HfPdIn (P-62m, hexagonal) by GGA-PBEsol -> volume 18.6 A^3/atom
Sn5Si3Ge2 (Cm, monoclinic) by SevenNet-0 (machine-learned potential) -> volume 28.2 A^3/atom
TiV3 (Cmcm, orthorhombic) by PET-OMat-S (machine-learned potential) -> volume 14.4 A^3/atom
Au5In2 (C2/c) by GGA-PBEsol -> volume 18.1 A^3/atom
InAl2C (C2/m, monoclinic) by HSE06 hybrid DFT -> volume 15.9 A^3/atom
CsBeCl3 (C2/m, monoclinic) by PET-OMat-S (machine-learned potential) -> volume 30.9 A^3/atom
Zr3Ti3N (P1, triclinic) by PET-OMat-S (machine-learned potential) -> volume 18.0 A^3/atom
ZrTi3Ni4In2Sb2 (C2) by GGA-PBEsol -> volume 17.3 A^3/atom
HfTiS2Se2 (P2/m, monoclinic) by r²SCAN+D3(BJ) -> volume 22.1 A^3/atom
MgGaAlS3Te (P1, triclinic) by SCAN+rVV10 -> volume 24.3 A^3/atom
Co4W2Si3Ge (Amm2, orthorhombic) by r2SCAN meta-GGA -> volume 12.4 A^3/atom
VCoNi2Si5 (Imm2, orthorhombic) by r²SCAN+rVV10 -> volume 12.9 A^3/atom
potassium metathioborate (R-3c, rhombohedral) by HSE06 hybrid DFT -> volume 25.6 A^3/atom; vs measured: volume 24.41 Å³/atom (diffraction)
ZrTa5Ru6 (P2/m, monoclinic) by PET-MAD-S 1.6 (machine-learned potential) -> volume 16.0 A^3/atom
PtPd3Te8 (C2/m) by rev-vdW-DF2 -> volume 24.9 A^3/atom
Fe2Ir5Ni2 (C2/m, monoclinic) by r2SCAN meta-GGA (remark: not the ground state) -> volume 13.2 A^3/atom